Calculated properties

crystal & space group & method & shear modulus G [GPa] & elastic modulus [GPa] & measured \\
\hline
MoPd2 & Immm & r2SCAN & 105 & 274 & - \\
Al₃₄GaGdN₃₆ & P3m1 & r2SCAN & 123 & 307 & - \\
CSi & Aem2 & r2SCAN & 160 & 380 & CSi (alpha, P63mc): shear modulus = 192 GPa (293 K); CSi (α, P63mc): Young's modulus = 450 GPa (pressureless-sintered dense commercial ceramic) \\
LaRu₃SnZr₄ & P4/nmm & PBEsol & 46 & 121 & - \\
Cs2K2Ge4Ta2O15 & C2 & r2SCAN & 25 & 64 & - \\
AsGa₃In₄O₁₃ & R3̄ & r2SCAN & 50 & 130 & - \\
RuS₃SrTh₃ & P4/mmm & r2SCAN+rVV10 & 41 & 106 & - \\
NiPd₂Sr₅Zn₂ & Pnma & r2SCAN & 17 & 43 & - \\
Ag₂SeSiTe₂ & Cmc2₁ & r2SCAN+rVV10 & 13 & 36 & - \\
Ir₈O₃Sn₃Ti₁₃ & R3̄m & r2SCAN & 74 & 198 & - \\
InRh₂Sn₃ & Fmm2 & r2SCAN & 55 & 143 & - \\
O₃PbSn & R3̄ & r2SCAN & 21 & 53 & - \\
AsCoFe & P6̄2m & r2SCAN & 74 & 193 & - \\
Lu3RhZn2N & Fd-3m & PBEsol & 57 & 148 & - \\
Mn₂Si & P4/nmm & r2SCAN & 95 & 235 & - \\
Li2Sr2Mg2SiTeSe2 & P-3m1 & r2SCAN & 31 & 75 & - \\
La₂NTe & P4/nmm & r2SCAN & 27 & 72 & - \\
As₆CaLa₄NaPt₆ & P3̄m1 & r2SCAN & 35 & 93 & - \\
Al₇As₇ClGa₆MoSb₆ & R3 & r2SCAN+rVV10 & 29 & 73 & - \\
Al₅Co₆Y₇ & Pmc2₁ & r2SCAN & 38 & 96 & - \\
AlBe₅CuHgTe₈ & P4̄2m & r2SCAN & 32 & 80 & - \\
Pd2CuAg & P4/mmm & r2SCAN+rVV10 & 45 & 125 & - \\
SrRuO3 & Cmcm & r2SCAN & 81 & 208 & SrRuO3 (Pnma): shear modulus = 60.1 GPa (sound velocities), Young's modulus = 161 GPa (sound velocities) \\
As₂Br₃Cd₄Cs₅Te₂ & P4/mmm & r2SCAN & 10 & 26 & - \\
Nd₄Te₃Tl & I4/mmm & r2SCAN+rVV10 & 33 & 83 & - \\
C₁₁Ta₅Tm₆ & P2/m & r2SCAN & 147 & 354 & - \\
SrBiO2Cl & Cmcm & r2SCAN+rVV10 & 23 & 59 & - \\
tetragonal tungsten bronze K₃O₁₅W₅ & - & r2SCAN & 124 & 311 & - \\
AgPt2SeS2 & C2/m & r2SCAN+rVV10 & 27 & 72 & - \\
Cu₃Ga₉O₁₆ & P1̄ & r2SCAN+U+rVV10 & 68 & 182 & - \\
In₃Ir & Cmcm & r2SCAN & 33 & 89 & - \\
B₂Hf₃Te & P6₃/mmc & r2SCAN & 95 & 233 & - \\